Computed values

Task: estimate the HISS result for Y5O7 (space group C2/m) (+4.5% uniaxial strain along [010], other dimensions held).
Answer: density of states within about 0.4 eV of the Fermi level 0.131 states/eV per atom, energy relative to the unstrained cell 24.11 meV/atom and uniaxial stress, positive in tension 12.08 GPa

Q: What does M06-SX give for Lu2O3 (space group R-3c)?
A: The calculated smallest direct gap is 5.872 eV and the hole mass (harmonic mean over directions) is 1.145 m_e.
In the lab, Lu2O3 (cubic, Ia-3) shows a band gap of 5.8 eV.

Q: What does r2SCAN meta-GGA give for trigonal RbZnCoH6 (rubidium zinc cobalt hydride) (space group P312)?
A: The lowest optical phonon at the zone centre (negative if imaginary) is 62.33 cm⁻¹.

Task: estimate the DFT (PBEsol) result for TiPd2Ag4 (space group C2/m) (+1% uniaxial strain along [010]).
Answer: density of states within about 0.2 eV of the Fermi level 0.488 states/eV per atom, energy relative to the unstrained cell 0.222 meV/atom and uniaxial stress, positive in tension 0.506 GPa

Task: estimate the DFT (PBEsol) result for FeMn2Te4 (space group C2/m).
Answer: volume 21 Å³ per atom

Task: estimate the WC result for triclinic Cu4TeSeS6 (space group P1) (remark: doubtful: it includes the strain energy of another functional's geometry).
Answer: formation energy -0.1 eV per atom

Task: estimate the SCAN result for trigonal RbMgCrCl6 (rubidium magnesium chromium chloride) (space group P312).
Answer: largest spin moment on one atom 2.725 μB

Q: What does r2SCANh give for monoclinic RbInAs (rubidium indium arsenide) (space group C2/m)?
A: The calculated smallest direct gap is 1.357 eV.

Q: What does r2SCAN+D3(BJ) give for monoclinic HfTa2Pt2S10 (hafnium tantalum platinum sulfide) (space group C2/m) ((001) biaxial strain, ε = +3%)?
A: The longest distance from Pt to its first shell of neighbours is 2.410 Å and the strain normal to the (001) plane is -2.958 %.

Task: estimate the SevenNet-l3i5 (machine-learned potential) result for cubic Zr4Rh4Sb3As (space group P-43m).
Answer: bulk modulus 138 GPa

Task: estimate the HSE06+D3 result for C6H4F8N2O6 (space group P-1).
Answer: volume 11 Å³ per atom
Measurements on it find a volume of 11.69 Å³/atom (293 K, diffraction).

Q: What does PBEsol+SOC give for tetragonal CeCoAs2 (cerium cobalt arsenide) (space group P4/nmm)?
A: The largest spin moment on one atom is 0.574 μB and the largest orbital moment on one atom, in size is 0.047 μB.